First-principles data

At the DFT-r2SCAN level, a neutral Cu interstitial in RaCoTeO6 (space group P312) (27-atom cell) shows a largest shift of a host atom of 0.231 Å.
According to HSEsol, the (010) surface of SrScCuTe3 (space group P21/m) (6.3 Å film) (remark: doubtful: it includes the strain energy of another functional's geometry) has a surface energy of 0.7 J/m².
According to SOGGA11, the $\mathrm{In_{Ge}}$ defect (5-fold site) in PtPdCaGe$_2$ (space group Cmme, #67) (1 out of 12) has a density of states within about 0.4 eV of the Fermi level of 0.461 states/eV per atom.
At the DFT-r2SCAN level, the (010) In$_3$Ir$_2$TiZr$_2$ surface (space group Amm2, #38) (6.4 Å slab) shows a calculated band gap of 0.0 eV.
At the DFT-PBEsol level, a neutral O vacancy (site 7 of 9) in La5LuO9 (space group P3m1) (45-atom cell, from the pure elements) shows a formation energy of 6.5 eV.
At the PET-MAD-S 1.6 (machine-learned potential) level, a neutral Sn-on-Si antisite (next to 2 C) in GeSi3C3Sn (space group C2) (32-atom cell, from the pure elements) shows a formation energy of 2.1 eV.
According to DFT-r2SCAN, AgIr$_3$Sc$_4$ (space group R-3m, #166) has a lattice constant a of 4.596 Å, a lattice constant c of 22.64 Å, a density of 10.39 g/cm³, a mean distance to the nearest neighbour of 2.779 Å and a shortest distance between two atoms of 2.758 Å.
At the rVV10 level, the $\mathrm{Mg_{Hf}}$ defect in 1T-HfTe$_2$ (1 out of 9) shows a density of states within about 0.4 eV of the Fermi level of 0.316 states/eV per atom.
According to DFT-r2SCAN, the (001) NiMnGe surface (space group Pnma, #62) (7.0 Å slab) has a surface energy of 1.7 J/m².
At the vdW-DF3-opt1 level, the (110) BiTaTi$_2$ surface (space group P4/mmm, #123) (12.3 Å slab) shows a calculated band gap of 0.0 eV.
According to DFT-HSE06, the $\mathrm{Sb_{Te}}$ defect in a sheet of Hf$_2$S$_3$Te (1 out of 6) has a calculated widest gap near the Fermi level of 0.515 eV and a calculated gap between filled and empty levels of 0.000 eV.
At the PET-MAD-S 1.6 (machine-learned potential) level, SnHgPb$_2$Te$_2$Se$_2$ (space group P2/m, #10) shows a volume of 30 Å³ per atom.
At the DFT-r2SCAN level, YRh2Sn (space group P63/mmc) shows a lattice constant a of 4.457 Å, a lattice constant c of 8.996 Å, a density of 8.871 g/cm³, a mean distance to the nearest neighbour of 2.755 Å and a shortest distance between two atoms of 2.679 Å.
According to DFT-HSE06, CrV$_5$ (space group Cmmm, #65) (remark: doubtful: it includes the strain energy of another functional's geometry) has a formation energy of 0.1 eV per atom.
According to DFT-HSE06, Mg3ZnO4 (space group Pm) (remark: doubtful: it includes the strain energy of another functional's geometry) has an energy of mixing from ZnO and MgO in the R3m structure of -7.462 meV/atom.
At the DFT-HSE06 level, the neutral $\mathrm{V_{P}}$ defect (site 1 of 3) in AlGa$_5$N$_3$P$_3$ (space group Cm, #8) (calculated in a cell of 36 atoms) shows a calculated widest gap near the Fermi level of 0.364 eV and a calculated gap between filled and empty levels of 0.000 eV.
According to DFT-PBEsol, the neutral $\mathrm{V_{Hf}}$ defect in Al$_4$TaHf (space group F-43m, #216) (calculated in a cell of 48 atoms) has a density of states within about 0.4 eV of the Fermi level of 0.408 states/eV per atom.
At the TM level, Zn$_4$RuSc$_2$ (space group P4/nmm, #129) (remark: doubtful: it includes the strain energy of another functional's geometry) shows a formation energy of -0.4 eV per atom.
According to DFT-HSE06, the (001) surface of Ag2Cu (space group P4/nmm) (11.1 Å film) (remark: doubtful: it includes the strain energy of another functional's geometry) has a surface energy of 0.8 J/m².
According to DFT-PBEsol, the (100) surface of MgCo2B2 (space group I4/mmm) (3.4 Å film) has a surface energy of 2.7 J/m².
According to TM, Ni$_4$NbTi$_3$ (space group I4mm, #107) (remark: doubtful: it includes the strain energy of another functional's geometry) has a formation energy of -0.3 eV per atom.
At the PBEsol+SOC level, a (010) film of CN (~11 Å thick) shows a calculated band gap of 0.0 eV.
According to DFT-r2SCAN, the (110) RhAsS surface (space group P2$_1$3, #198) (4.1 Å slab) has a calculated smallest direct gap of 0.308 eV.
At the DFT-r2SCAN level, RhCo$_4$SrP$_2$ (space group Immm, #71) shows a calculated band gap of 0.0 eV.
According to DFT-PBEsol, AlCrTiC (space group P-6m2, #187) (remark: without LO-TO splitting) has a highest zone-center phonon of 710 cm⁻¹.
At the r2SCAN+SOC level, the (11-20) AlRu$_4$Ta$_2$Ti surface (space group R-3m, #166) (10.9 Å slab) shows a density of states within about 0.2 eV of the Fermi level of 0.473 states/eV per atom.
At the DFT (LDA) level, the (100) IrCs$_2$Cl$_4$Br$_2$ surface (space group I4/mmm, #139) (3.7 Å slab) (remark: doubtful: it includes the strain energy of another functional's geometry) shows a surface energy of 0.2 J/m².
According to DFT-HSE06, InCd$_2$NaS$_4$ (space group I-42m, #121) has a calculated widest gap near the Fermi level of 2.521 eV and a calculated gap between filled and empty levels of 2.521 eV.
According to DFT-HSE06, the (100) Al$_5$PSb$_4$ surface (space group I-4, #82) (19.0 Å slab) has an electron affinity of 4.3 eV.
According to DFT-PBEsol, the neutral $\mathrm{V_{Pd}}$ defect in Zn$_2$Pd$_2$SrBa (space group P-3m1, #164) (calculated in a cell of 24 atoms) has a density of states within about 0.4 eV of the Fermi level of 0.453 states/eV per atom.
At the DFT (LDA) level, the neutral $\mathrm{V_{Sb}}$ defect (next to 5 Ga and 2 Sb) in Ga$_3$InAsSb$_3$ (space group Cm, #8) (calculated in a cell of 32 atoms) shows a density of states within about 0.4 eV of the Fermi level of 0.396 states/eV per atom.
According to DFT-PBEsol, willemite-type Zn$_2$GeO$_4$ has a static dielectric constant of 9. Measurements on it find a static permittivity of 7.02 (polycrystal, infrared dispersion analysis).